Task: estimate the PBEsol result for tetragonal CrFeNi<sub>8</sub> in #85 (2 + 2 superlattice) (remark: doubtful).
Answer: net magnetization 0.28 μB/atom

Task: estimate the HSE06 result for orthorhombic Eu<sub>2</sub>Zn<sub>4</sub>Si<sub>3</sub>Ge in #38.
Answer: calculated bandgap energy 0.00 eV

Task: estimate the MACE-MPA-0 (machine-learned potential) result for monoclinic Zn<sub>2</sub>SiGeP<sub>4</sub> in #6 (1 + 1 superlattice).
Answer: atomic volume 20.1 Å^3/atom

Task: estimate the r2SCAN+rVV10 result for orthorhombic MnNi<sub>5</sub> in #38 (remark: doubtful: it includes the strain energy of another functional's geometry).
Answer: formation energy per atom -0.06 eV/atom

Q: What does HSE03 give for an isolated sheet of Sb<sub>2</sub>SSe<sub>2</sub> (two layers, parallel, Se over Se)?
A: The E<sub>vac</sub> − E<sub>CBM</sub> is 4.78 eV.

Task: estimate the HSE06 result for rhombohedral NbIn in #166.
Answer: calculated bandgap energy 0.00 eV

Task: estimate the rSCAN result for Cu4Ge2TeSSe4 in No. 8 (2 + 2 superlattice).
Answer: formation energy per atom -0.26 eV/atom

Task: estimate the HSE06 result for hexagonal Hf<sub>2</sub>Zr<sub>2</sub>C<sub>2</sub>SeS in #187 (3 + 3 superlattice).
Answer: calculated bandgap energy 0.00 eV

Q: What does r2SCAN give for Nb2Fe in I4/mmm?
A: The stiffness matrix element C13 is 136.2 GPa, the stiffness matrix element C33 is 236.1 GPa, the stiffness matrix element C44 is 66.02 GPa, the frequency of the highest optical mode at Γ in the computed cell is 237.4 cm⁻¹, the max. atomic spin moment m<sub>s</sub> is 2.085 Bohr magnetons and the orbital moment m<sub>orb</sub> of the most strongly magnetic element is 0.040 Bohr magnetons.

Task: estimate the HSE06 result for rhombohedral Ni<sub>6</sub>MnBi in #166 (2 + 2 superlattice).
Answer: calculated bandgap energy 0.00 eV

Task: estimate the LDA result for monoclinic Ba<sub>2</sub>CPNIBr in #8 (1 + 1 superlattice).
Answer: calculated bandgap energy 2.44 eV

Task: estimate the SG4 result for CrB-type ZrPt.
Answer: calculated bandgap energy 0.00 eV
As measured, it has a band gap of 0 eV (a metal, no gap).

Task: estimate the PBEsol result for SnSb in Pmna (4 + 4 superlattice).
Answer: atomic volume 27.6 Å^3/atom
In experiments on SnSb (Fm-3m), the volume is 28.79 Å³/atom (diffraction).

Task: estimate the r2SCAN result for HgRu2P in Cmcm.
Answer: density of states within about 0.4 eV of the Fermi energy 0.663 states/eV per atom

Task: estimate the r2SCAN result for orthorhombic RhSnPb in #64 (1 + 1 superlattice).
Answer: average distance from Pb to its 4 nearest neighbors 2.896 angstrom

Task: estimate the rSCAN result for NbWB4 in R-3m (2 + 2 superlattice) (remark: doubtful: it includes the strain energy of another functional's geometry).
Answer: formation energy per atom -0.50 eV/atom

Task: estimate the PBEsol+DMFT result for cubic Y<sub>3</sub>TiO in #221.
Answer: largest lasting magnetic moment of any d shell in the paramagnetic regime 0.777 Bohr magnetons, maximum short-time (τ = 0) d-shell moment 1.806 Bohr magnetons and quasiparticle mass enhancement 1.371

Task: estimate the mTASK result for Zn2Cd2S2SeTe in C2 (1 + 1 superlattice).
Answer: E<sub>onset</sub> (α = 10 μm⁻¹) 3.876 eV, reflectance at 589 nm 16.21 %, index of refraction at 589 nm 2.348, extinction coefficient k at 589 nm 0.000, index of refraction at 193 nm 2.453 and extinction coefficient k at 193 nm 1.297

Task: estimate the PET-OMAD-S (machine-learned potential) result for orthorhombic TaRuGe in #62.
Answer: Debye temperature from elastic wave velocities 346.4 K

Q: What does PBEsol+DMFT give for Pd2AuSn in Fm-3m?
A: The largest lasting magnetic moment of any d shell in the paramagnetic regime is 0.009 Bohr magnetons, the maximum short-time (τ = 0) d-shell moment is 0.671 Bohr magnetons and the quasiparticle mass enhancement is 1.017.

Task: estimate the r2SCAN+D3(BJ) result for TaNbTe4 in P3m1 (2 + 2 superlattice).
Answer: formation energy per atom -0.46 eV/atom

Q: What does MGGAC give for tetragonal NbSiAs in #129?
A: The density of states within about 0.4 eV of the Fermi energy is 0.224 states/eV per atom.

Task: estimate the GW (G0W0 from r2SCAN) result for orthorhombic perovskite potassium metaniobate.
Answer: calculated bandgap energy 3.70 eV

Task: estimate the PBEsol result for tetragonal TaNbMn<sub>2</sub>Ni<sub>4</sub> in #129 (2 + 2 superlattice).
Answer: atomic volume 12.2 Å^3/atom

Q: What does r2SCAN give for tetragonal LaYCd<sub>6</sub> in #129 (2 + 2 superlattice) (remark: doubtful: the k-mesh, or the interpolation on it, may be too coarse)?
A: The density of states within about 0.4 eV of the Fermi energy is 0.338 states/eV per atom.

Task: estimate the PBEsol result for monoclinic Ba<sub>2</sub>Sr<sub>2</sub>Hg<sub>3</sub>Ga in #6 (2 + 2 superlattice).
Answer: formation energy per atom -0.49 eV/atom

Task: estimate the PET-OMat-S (machine-learned potential) result for tetragonal Mn<sub>2</sub>CoIrPt<sub>4</sub> in #123 (1 + 1 superlattice).
Answer: B<sub>0</sub> 115 GPa

Q: What does LDA give for an isolated sheet of PbSnSe<sub>2</sub> (two layers, turned 180°, Pb over Se)?
A: The density of states within about 0.2 eV of the Fermi energy is 0.258 states/eV per atom.

Task: estimate the PET-MAD-S 1.6 (machine-learned potential) result for tetragonal SrCuAlN in #129.
Answer: atomic volume 17.2 Å^3/atom

Task: estimate the r2SCAN result for orthorhombic Nb<sub>2</sub>AgRuIr<sub>2</sub>Cu<sub>2</sub> in #47 (1 + 1 superlattice).
Answer: average distance from Ag to its 12 nearest neighbors 2.753 angstrom

Q: What does r2SCAN give for monoclinic HfZrSiGeSe<sub>8</sub> in #3 (2 + 2 superlattice)?
A: The density of states within about 0.4 eV of the Fermi energy is 0.186 states/eV per atom.

Task: estimate the LDA result for monoclinic Mg<sub>2</sub>SnGeO<sub>6</sub> in #12 (1 + 1 superlattice) (remark: doubtful).
Answer: directionally averaged hole effective mass (harmonic mean) 1.925 m_0